Calculated properties

potassium europium palladium oxide KEuPdO3 [C2/m, #12], (201) facet, outermost layer O, subsurface Eu | DFT-r2SCAN | scalar surface stress ½ Tr f (positive if tensile): 0.2 N/m
PdSeO3 [P2_1/m, #11], (001) facet, outermost layer Se, subsurface 2 O, from the bulk band edges | r2SCAN+rVV10 | ionisation energy: 5.50 eV
LaHI2 [R3m, #160] | DFT-HSE06 | calculated monolayer band gap: 4.25 eV
barium hafnium oxide Ba4Hf3O10 [I4/mmm, #139], Hf interstitial | DD-RSH-CAM | charge-state transition level (4+/2+) referenced to the VBM: 5.37 eV | charge-state transition level (4+/2+) under the CBM: 1.06 eV
Ni2AlO4 [Fd-3m] | r2SCAN+U | mean atomic volume: 9.6 A^3/atom
Bi3O2Se3 [I4/mmm, #139], (101) facet, outermost layer Bi, subsurface O, Se and Bi, from the bulk band edges | DFT-HSE06 | ionisation energy: 4.75 eV
calcium fluoride CaF2 [Fm-3m, #225], F-site O next to Ca-site Y | PBE0 | complex binding energy (energy released on pairing) for O_F (q = 0) + Y_Ca (q = +1) ⇌ (O_F–Y_Ca) (q = +1): 0.08 eV | complex binding energy (energy released on pairing) for O_F (q = -1) + Y_Ca (q = +1) ⇌ (O_F–Y_Ca) (q = 0): 1.12 eV
ceria (CeO2), migration of the O vacancy, ion charge: -2, path: the easiest | r2SCAN on a learned potential's paths | activation energy for migration: 0.58 eV
hexagonal La2O3, migration of the H interstitial, singly positive | CCSD(T) embedded in RPA+ (remark: this method missed its lab check) | activation energy for migration in the (0 0 1) plane: 0.47 eV
Sr-Ca-Zn-In compound SrCaZnIn [F-43m, #216], (110) facet, outermost layer SrCaZnIn, subsurface SrCaZnIn | DFT-r2SCAN | vertical relaxation of surface strontium (negative towards the centre of the slab): 0.30 Å | vertical relaxation of surface calcium (negative towards the centre of the slab): -0.07 Å | vertical relaxation of surface zinc (negative towards the centre of the slab): -0.33 Å | vertical relaxation of surface indium (negative towards the centre of the slab): -0.04 Å
In3AlSb4 [I-42m], neutral Sb vacancy, Sb-rich | r2SCAN+rVV10 | defect formation energy without geometry optimisation: 3.54 eV | ΔM_tot: 0.9 μB
barium nickel osmium oxide Ba2NiOsO6 [Fm-3m, #225] | DFT-r2SCAN | mean atomic volume: 13.0 A^3/atom [measured: Ba2NiOsO6 (P-3m1): volume = 13.36 Å³/atom (diffraction)]
AsOF [Cc, #9], (010) facet, outermost layer AsF, subsurface O, from the bulk band edges | DFT-HSE06 | ionisation energy: 7.27 eV
CdSn(As1−xPx)2 (x = 0.625) [I-42d, #122], random-alloy phase | r2SCAN+rVV10 | formation energy per atom: -0.17 eV per atom
D023-ZrGa3 [I4/mmm], dilute Mo solute | DFT-r2SCAN (remark: it replaces Zr; with a chemical potential of -2.09 eV for the replaced atom) | enthalpy of solution from the pure element: 0.33 eV
6H-MoCr2Ba3O9, (10-12) facet, outermost layer a half layer of Ba, subsurface BaO2, from the bulk band edges | DFT-HSE06 | CBM depth below vacuum: 1.66 eV